Simulation summary

* Mg2Cd3SeTe4 (R3m), +0.8% biaxial strain in the (10-10) plane: HSE theoretical minimum direct band gap 1.420 eV, elastic strain energy 0.825 meV per atom, mean in-plane stress σ∥ (positive = tensile) 0.494 GPa
* SnI2 (C2/m): RS-DDH+SOC theoretical minimum direct band gap 2.298 eV [measured: SnI2 (layered 2H-PbI2 type (1T) monolayer, P-3m1): band gap 2.94 eV (monolayer, film, scanning tunnelling spectroscopy)]